{"compound": "InNbO₄", "space_group": "C2/m, monoclinic", "method": "GGA-PBEsol", "remark": "without LO-TO splitting", "highest phonon wavenumber at q = 0 (without LO–TO splitting) [cm⁻¹]": 929, "experiment": "InNbO4 (P2/c): highest zone-centre phonon 817 cm⁻¹ (powder, Raman spectroscopy)"}
{"compound": "antiperovskite Cr₃GaN", "method": "PET-OMAD-S (machine-learned potential)", "remark": "without LO-TO splitting", "highest phonon wavenumber at q = 0 (without LO–TO splitting) [cm⁻¹]": 664}
{"compound": "Cu₂CaSiS₃Se", "space_group": "Cm, monoclinic", "method": "PET-MAD-S 1.6+D3(BJ) (machine-learned potential)", "remark": "without LO-TO splitting", "highest phonon wavenumber at q = 0 (without LO–TO splitting) [cm⁻¹]": 517}
{"compound": "CaZnSi2", "space_group": "R-3m", "method": "GGA-PBEsol", "remark": "without LO-TO splitting", "highest phonon wavenumber at q = 0 (without LO–TO splitting) [cm⁻¹]": 276}
{"compound": "MgPb₅SSe₅", "space_group": "P2/m, monoclinic", "method": "HSE", "remark": "without LO-TO splitting", "highest phonon wavenumber at q = 0 (without LO–TO splitting) [cm⁻¹]": 209}
{"compound": "Pb₆SeTe₅", "space_group": "C2/m, monoclinic", "method": "PET-OMAD-S (machine-learned potential)", "remark": "without LO-TO splitting", "highest phonon wavenumber at q = 0 (without LO–TO splitting) [cm⁻¹]": 109}
{"compound": "Hg3MgSeTe3", "space_group": "Pmm2", "method": "PET-MAD-S 1.6+D3(BJ) (machine-learned potential)", "remark": "without LO-TO splitting", "highest phonon wavenumber at q = 0 (without LO–TO splitting) [cm⁻¹]": 257}
{"compound": "In₂Ga₂S₃Se", "space_group": "P3m1, trigonal", "system": "under 4.5 GPa", "method": "HSE06+D3", "remark": "without LO-TO splitting", "highest phonon wavenumber at q = 0 (without LO–TO splitting) [cm⁻¹]": 357}
{"compound": "CaWO₄", "space_group": "P2/c, monoclinic", "system": "+0.8% biaxial strain parallel to (100)", "method": "GGA-PBEsol", "remark": "without LO-TO splitting", "highest phonon wavenumber at q = 0 (without LO–TO splitting) [cm⁻¹]": 889, "experiment": "unstrained CaWO4 (scheelite, I41/a): highest zone-centre phonon 912 cm⁻¹ (single crystal, Raman, Ag mode)"}
{"compound": "TiAgAl2", "space_group": "Fm-3m", "method": "N12", "remark": "without LO-TO splitting", "highest phonon wavenumber at q = 0 (without LO–TO splitting) [cm⁻¹]": 268}
{"compound": "LaLuInF₇", "space_group": "Amm2, orthorhombic", "method": "SevenNet-0 (machine-learned potential)", "remark": "without LO-TO splitting", "highest phonon wavenumber at q = 0 (without LO–TO splitting) [cm⁻¹]": 482}
{"compound": "ZnCdAl₂I₈", "space_group": "P1, triclinic", "method": "SevenNet-l3i5+D3(BJ) (machine-learned potential)", "remark": "without LO-TO splitting", "highest phonon wavenumber at q = 0 (without LO–TO splitting) [cm⁻¹]": 365}